Calculated properties

Compound	Space group	System	experiment	Functional	Remark	Result
hexagonal diamond Si	P63/mmc	-	highest zone-centre phonon 516 cm⁻¹ (4-layer polytype, powder, Raman at room temperature)	LDA	without LO-TO splitting	top zone-centre optical mode 506 cm^-1
D022 NbAl3	I4/mmm	-	-	r²SCAN	-	V/N 16 Å^3/atom
Ca3BeN2O	P4/mmm	-	-	PBE0+SOC	-	theoretical bandgap 3.0 eV
Cr3ReFe2Al2	Fmmm	-	-	PBEsol	-	G_H 126.6 GPa; isotropic Young's modulus in the Voigt–Reuss–Hill (VRH) scheme 324.9 GPa; Γ-point frequency of the computational cell's topmost phonon branch 432.5 cm^-1; polycrystalline Poisson's ratio ν (Hill average) 0.283; longitudinal sound velocity v_l (polycrystalline) 6.848 km/s; isotropic aggregate V_S 3.768 km/s
MgAg2SnSe3Te	Cm	-	-	r²SCAN	-	minimum optical phonon frequency ω_min at the Γ point (imaginary modes negative) 33.12 cm^-1
Cd2ZnS2Te	I-4m2	-	-	SevenNet-l3i5 (machine-learned potential)	-	single-crystal elastic constant C44 19.21 GPa; polycrystalline Poisson's ratio ν (Hill average) 0.362; longitudinal sound velocity v_l (polycrystalline) 3.791 km/s; isotropic aggregate V_S 1.765 km/s; θ_D from the mean sound velocity 197.2 K
FrCs3Br4	Cmmm	-	-	HSE06	without LO-TO splitting	top zone-centre optical mode 82 cm^-1
HfAlC2	P4/mmm	+2.4% uniaxial strain along [001]	-	WC	without LO-TO splitting	top zone-centre optical mode 601 cm^-1
Cs4AgI3	Cmmm	at 4 GPa	-	PBEsol	without LO-TO splitting	top zone-centre optical mode 120 cm^-1
Hg5Se2Te3	R3m	-	-	r²SCAN	-	minimum optical phonon frequency ω_min at the Γ point (imaginary modes negative) 15.35 cm^-1
Na2CuAsSe4	I-42m	-	-	HSE06	-	theoretical direct band gap 1.036 eV
Ca3ZnO4	I4/mmm	-	-	RPA@r²SCAN	-	ΔE_f -2.8 eV per atom
Li2CdSnBr6	R3	+0.75% biaxial strain in the (10-10) plane	-	PBEsol	-	V/N 27 Å^3/atom
In2S3	C2/m	on the lattice of Sc2S3	unstrained In2S3 (β, I41/amd): smallest direct gap 2.0 eV (300 K, optical)	optB88-vdW	-	theoretical direct band gap 0.829 eV
Mg2YAs2	P-3m1	-	-	HSE06	-	minimum optical phonon frequency ω_min at the Γ point (imaginary modes negative) 128.4 cm^-1
Be3Hg2ZnS6	P3m1	-3.6% biaxial strain in the (0001) plane	-	PET-OMat-S (machine-learned potential)	-	V/N 18 Å^3/atom